PBE+D2 run on orthorhombic CrSBr [Pmmn, no. 59] finished: largest atomic spin magnetic moment = 2.710 μB [measured: ordered moment 3.09 μB (orthorhombic FeOCl-type, for Cr, 1.8 K, neutron powder diffraction)]
GGA-PBE run on trigonal YScIn₂O₆ [P3̄m1, no. 164] finished: V/N = 13.8 Å³/atom
GGA-PBEsol run on tetragonal Pb₂ZrTiO₆ [P4mm, no. 99], under biaxial strain of -2% in the (100) plane (remark: without LO-TO splitting) finished: ω_max(Γ) = 785 cm-1
HSE06 run on trigonal HfSnS₃Se [P3m1, no. 156] finished: calculated band gap Eg = 1.30 eV
rev-vdW-DF2 run on rhombohedral Si₂C₃ [R3m, no. 160], under 3 GPa finished: DOS near EF (about ±0.2 eV) = 0.184 states/eV per atom
GGA-PBEsol run on C14 CaMg₂ finished: density ρ = 1.778 g/cm3, mean NN distance = 3.225 Å
GGA-PBE run on trigonal PbHfNSb [P3m1, no. 156] finished: density ρ = 9.059 g/cm3, mean NN distance = 2.463 Å, length of lattice vector a = 3.477 Å, cell parameter along the c axis = 9.127 Å, Hf-site bond length averaged over the 3 nearest neighbours = 2.055 Å
GGA-PBEsol run on bromellite (BeO), +3% axial strain in the [0001] direction (remark: without LO-TO splitting) finished: ω_max(Γ) = 858 cm-1 [measured: unstrained BeO (bromellite, P63mc): highest zone-centre phonon 1097 cm⁻¹ (Raman)]
HSE06@PBE run on alpha-Ge₃N₄ finished: calculated lowest direct band-gap energy E_dir = 3.765 eV
PET-OMat-S (machine-learned potential) run on PbCdSSe [R3m] (remark: without LO-TO splitting) finished: ω_max(Γ) = 275 cm-1
HSE06 run on cubic CuTi₄AlSe₈ [F4̄3m, no. 216] finished: calculated band gap Eg = 0.00 eV
GGA-PBE run on Si3CGe2 [Imm2], +2% uniaxial strain along [010] finished: calculated band gap Eg = 0.00 eV
r²SCAN+rVV10 run on orthorhombic GaB₂N₂P [Amm2, no. 38] finished: E_form = -0.31 eV atom⁻¹
GGA-PBE run on monoclinic HfZr₂CN₂ [C2, no. 5], +3.6% axial strain in the [010] direction finished: V/N = 12.5 Å³/atom
GGA-PBEsol run on orthorhombic MnHg₂Ga₂ [Fmmm, no. 69], under biaxial strain of -2.4% in the (001) plane (remark: not the ground state) finished: V/N = 19.1 Å³/atom
PET-OMAD-S+D3(BJ) (machine-learned potential) run on BiSbTe₃, free-standing 2D crystal, in-plane strain: +3%, biaxial (remark: without LO-TO splitting) finished: ω_max(Γ) = 168 cm-1
LDA run on cubic HfO2 [Fm-3m] finished: relative energy vs. the Pca21 polymorph = 38.71 meV atom⁻¹
r²SCAN run on InSb-I, under biaxial strain of -1.5% in the (001) plane finished: elastic strain energy = 3.070 meV atom⁻¹, average in-plane normal stress (+ tensile, − compressive) = -0.965 GPa
HSE06 run on tetragonal PrBi₂O₄I [P4/mmm, no. 123], under 16 GPa finished: largest atomic spin magnetic moment = 1.899 μB
GGA-PBEsol run on tetragonal GeO₂, under 3 GPa finished: calculated lowest direct band-gap energy E_dir = 1.714 eV [measured: GeO2 (rutile, P42/mnm) at ambient pressure: band gap 4.68 eV (10 K, optical absorption)]
r²SCAN+D3(BJ) run on monoclinic Ga₇AlP₃As₅ [Cm, no. 8] finished: average electron effective mass = 0.12 mₑ
revPBE run on orthorhombic WTiO₄ [Cmmm, no. 65], under biaxial strain of +1% in the (010) plane finished: density of states at the Fermi level = 0.675 states/eV per atom, average in-plane normal stress (+ tensile, − compressive) = 5.356 GPa
r²SCAN run on tetragonal Be₃MnCoZn₃ [P4̄m2, no. 115] finished: DOS near EF (about ±0.2 eV) = 0.401 states/eV per atom, spin polarization near EF = -19.95 %, largest atomic spin magnetic moment = 3.015 μB
r²SCAN0 run on trigonal PbSi₃C₄ [P3m1, no. 156], +1.5% axial strain in the [112̄0] direction finished: calculated band gap Eg = 1.83 eV
GGA-PBEsol run on monoclinic GaAl₂PAs₂ [Cm, no. 8], under biaxial strain of -2.25% in the (001) plane, other dimensions fixed finished: directionally averaged hole effective mass (harmonic mean) = 0.238 mₑ, elastic strain energy = 13.47 meV atom⁻¹, average in-plane normal stress (+ tensile, − compressive) = -4.436 GPa
PBE+U run on CaNiV3O8 [R-3m] finished: largest atomic spin magnetic moment = 1.770 μB
LDA run on trigonal Ge₃C [P3m1, no. 156], -2.4% strain along [112̄0], no Poisson relaxation finished: DOS near EF (about ±0.2 eV) = 0.165 states/eV per atom
GGA-PBE run on tetragonal ordered Ge₀.₂₅Si₀.₇₅ [P4̄m2, no. 115], under biaxial strain of -4.5% in the (001) plane, other dimensions fixed finished: lowest zone-center optical phonon frequency (negative if imaginary) = 100.7 cm-1
GGA-PBE run on TiNb2MoCo8 [P-4m2], +2% biaxial strain in the (100) plane finished: total magnetic moment per atom = 0.41 μB/atom
PBE+U run on monoclinic Na₈Cu₃Mn₂O₁₀ [Cm, no. 8] finished: total magnetic moment per atom = 0.48 μB/atom
GGA-PBE run on monoclinic CuGaW₂O₈ [P2, no. 3], under biaxial strain of +1% in the (010) plane (remark: doubtful) finished: directionally averaged hole effective mass (harmonic mean) = 2.240 mₑ
r²SCAN run on cubic Pb₂CaMoO₆ [Fm3̄m, no. 225] finished: density ρ = 7.530 g/cm3, mean NN distance = 2.148 Å, length of lattice vector a = 8.292 Å, Pb-site bond length averaged over the 12 nearest neighbours = 2.936 Å